- BaSr₂NiS₃O [C2/c]: GGA-PBEsol calculated VBM–CBM gap 0.0 eV
- MgHg₂Zn₂Te₅ [I4̄m2]: PET-MAD-S 1.6 (machine-learned potential) Voigt–Reuss–Hill shear modulus 16.06 GPa, E_VRH 42.64 GPa, C11 66.21 GPa, C12 21.13 GPa, C13 35.12 GPa, C33 56.88 GPa
- ZrAuAl [P6₃/mmc], under uniaxial strain of +3% in the [112̄0] direction: r2SCAN meta-GGA mean ε_trans -1.317 %
- HgCd₃S₃Se [R3m]: Stillinger-Weber (force field) Voigt–Reuss–Hill shear modulus 33.84 GPa, E_VRH 85.51 GPa, C11 109.2 GPa, C12 37.84 GPa, C13 34.14 GPa, C33 111.6 GPa
- KNO₂ [Cm]: WC (remark: doubtful: it includes the strain energy of another functional's geometry) ΔHf -1.0 eV/atom; vs experiment: formation enthalpy = -370.2 kJ/mol (monoclinic, 298 K)
- LuIrSi₃ [I4mm]: PBEsol+U volume 16 A^3/atom
- CsMgAgS2 [Cmme], +1.5% biaxial strain in the (010) plane: GGA-PBEsol minimum optical phonon frequency ω_min at the Γ point (imaginary modes negative) 27.86 cm⁻¹
- LaCuAu₂ [I4/mmm]: WC+SOC density of states within about 0.2 eV of the Fermi energy 0.415 states/eV per atom, mean carrier speed at the Fermi energy 6.210 10⁵ m/s
- antiperovskite Mg₃NSb, (001) biaxial strain, ε = +0.8%: HSE06 hybrid DFT calculated VBM–CBM gap 1.3 eV; vs experiment: Mg3NSb (Pm-3m): smallest direct gap = 1.3 eV (film, 295 K, optical absorption onset)
- Sc2Se [P-3m1]: r2SCAN meta-GGA lattice constant a 3.639 angstrom, unit-cell parameter c 5.961 angstrom, density ρ 4.103 g/cm³, average nearest-neighbor distance 2.696 angstrom
- NaLiTeO₄ [I4̄], +2.4% strain along [110], no Poisson relaxation: HSE06 hybrid DFT calculated VBM–CBM gap 4.8 eV
- Sr₆As₃P [Cm]: TASK electron effective mass 0.43 mₑ
- LaZn₂InGe [Imm2]: HSE06 hybrid DFT calculated VBM–CBM gap 0.0 eV
- Sc₃Se [Cmcm]: DFT-LDA ΔHf -0.9 eV/atom
- Rh3Sn [I4/mmm]: HSE06 hybrid DFT density of states within about 0.2 eV of the Fermi energy 0.773 states/eV per atom, mean carrier speed at the Fermi energy 3.374 10⁵ m/s
- HfMoSe₃Te [P3m1], lattice fixed to that of TiMoSe₃Te: TM density of states within about 0.2 eV of the Fermi energy 0.226 states/eV per atom